Computed values

## D03 triiron silicide, -3.6% uniaxial strain along [110]
rMS-RPBEl results
mean atomic volume: 10.7 Å³/atom
experiment: unstrained Fe3Si (Fm-3m): volume 11.34 Å³/atom (diffraction)

## purple plague (AuAl2) [Fm-3m], -0.5% biaxial strain in the (111) plane
HSE06 hybrid DFT results
remark: without LO-TO splitting
ω_max(Γ): 262 cm⁻¹

## HfPtSi [F-43m], at 10 GPa
SCAN+rVV10 results
mean atomic volume: 17.2 Å³/atom
experiment: HfPtSi (Pnma) at ambient pressure: volume 15.91 Å³/atom (diffraction)

## Zr3Pt4As4 [I-42m]
HSE06 hybrid DFT results
calculated bandgap: 1.01 eV

## Rh3Al [P4/mbm]
DFT (PBEsol) results
DOS near EF (about ±0.4 eV): 0.855 states/eV per atom

## SrLaO4 [Cm], +2.25% biaxial strain in the (100) plane, other dimensions held
TPSS results
calculated bandgap: 0.00 eV

## Al2BAs3 [P3m1], +2% biaxial strain in the (0001) plane
PBEsol+D3 results
mean atomic volume: 20.2 Å³/atom

## MgSc3N [Pm-3m]
OFR2 results
mean atomic volume: 18.1 Å³/atom

## SrH2SeS [P3m1]
rVV10 results
mean atomic volume: 23.0 Å³/atom

## ScAgSe2 [P-3m1], at 2 GPa
DFT (PBEsol) results
unit-cell parameter a: 3.823 Å
unit cell dimension c: 6.415 Å
mass per unit volume: 6.357 g/cm³
average nearest-neighbor distance: 2.708 Å
minimum first-shell coordination distance d_min of Ag: 2.770 Å
distance from silver to the furthest atom in its first coordination sphere: 2.770 Å
experiment: ScAgSe2 (orthorhombic, AgErSe2 type, P212121) at ambient pressure: density 5.33 g/cm³ (X-ray density)

## YScOSe2 [P4/nmm]
HSE06 hybrid DFT results
calculated bandgap: 0.54 eV

## Ba3OS2 [P-3m1], +0.8% uniaxial strain along [1-100]
MACE-MPA-0 (machine-learned potential) results
lowest optical phonon frequency at Γ (imaginary shown as negative): 24.01 cm⁻¹

## Ca4Nb2O9 [P6_3/m]
DFT (PBEsol) results
bulk elastic modulus: 105 GPa

## Fe2Co3Pd [P4mm]
GAM results
DOS near EF (about ±0.2 eV): 0.908 states/eV per atom
spin polarization near the Fermi level: -70.89 %
max. atomic spin moment ms: 3.088 μB

## CsK2Na2H5 [C2/m]
DFT-LDA results
E_form: -0.13 eV/atom

## Y2ScNa3O6 [C2/m]
r2SCAN meta-GGA results
mass per unit volume: 4.104 g/cm³
average nearest-neighbor distance: 2.247 Å
unit-cell parameter a: 5.753 Å
cell length b: 9.974 Å
unit cell dimension c: 5.790 Å
conventional-cell β: 109.2 degrees

## RbLi5Bi2 [P3m1]
HSE06 hybrid DFT results
lowest optical phonon frequency at Γ (imaginary shown as negative): 26.64 cm⁻¹

## Cd2Zn2S3Te [P3m1]
r2SCANh results
calculated bandgap: 0.48 eV

## AlSiCN [P3m1], at 2 GPa
DFT (PBEsol) results
lowest optical phonon frequency at Γ (imaginary shown as negative): 242.1 cm⁻¹
lattice thermal conductivity at 300 K, averaged over x, y and z: 305.3 W/m-K
lattice thermal conductivity κ⊥ (normal to c) at 300 K: 340.4 W/m-K
lattice contribution to the c-axis thermal conductivity at 300 K: 235.2 W/m-K
mean phonon thermal conductivity κph at 300 K, excluding phonon-isotope scattering: 315.3 W/m-K

## TaSi2C3 [Imm2]
rSCAN results
DOS near EF (about ±0.2 eV): 0.327 states/eV per atom

## Ru4NiPdAl4 [Amm2], -1.5% uniaxial strain along [001]
r2SCAN meta-GGA results
remark: without LO-TO splitting
ω_max(Γ): 367 cm⁻¹

## LaIn [Cmcm]
HSE06 hybrid DFT results
lowest optical phonon frequency at Γ (imaginary shown as negative): 54.40 cm⁻¹

## PtAl3 [P-3m1]
r2SCAN meta-GGA results
mass per unit volume: 7.367 g/cm³
average nearest-neighbor distance: 2.651 Å
unit-cell parameter a: 2.922 Å
unit cell dimension c: 8.413 Å
average Pt-site bond length (12 nearest neighbors): 2.764 Å

## Co3NiSi8 [Pm-3m], +1.5% biaxial strain in the (110) plane
HISS results
calculated bandgap: 0.00 eV

## GaAlBAs3 [C222_1]
DFT-LDA results
calculated bandgap: 1.06 eV

## Rb2K3NaF6 [C2]
r2SCAN meta-GGA results
mass per unit volume: 2.979 g/cm³
average nearest-neighbor distance: 2.447 Å
unit-cell parameter a: 6.188 Å
cell length b: 12.96 Å
unit cell dimension c: 6.186 Å
conventional-cell β: 107.1 degrees

## AgCuAl2Te4 [I-4], +3% biaxial strain in the (100) plane, other dimensions held
DFT (PBEsol) results
remark: doubtful
static εr: 12.1

## Fr2LuAgBr6 [Fm-3m], -1.5% uniaxial strain along [110]
DFT (PBEsol) results
calculated bandgap: 2.73 eV

## Fe2Pt3Co [C2/m]
DFT (PBEsol) results
E_form: -0.17 eV/atom

## Na2InYIBr5 [P1], on the lattice of Na2InSbIBr5
r2SCAN meta-GGA results
remark: without LO-TO splitting
ω_max(Γ): 184 cm⁻¹

## AgLaF4 [P4/mmm]
PET-OMAD-S (machine-learned potential) results
GH: 100.8 GPa
Hill-averaged Young's modulus: 251.5 GPa
elastic stiffness constant C11: 277.0 GPa
elastic stiffness constant C12: 97.87 GPa
elastic stiffness constant C13: 92.58 GPa
elastic stiffness constant C33: 385.9 GPa

## Al4GaN5 [Immm]
DD-PBE0 results
calculated minimum vertical band gap: 5.178 eV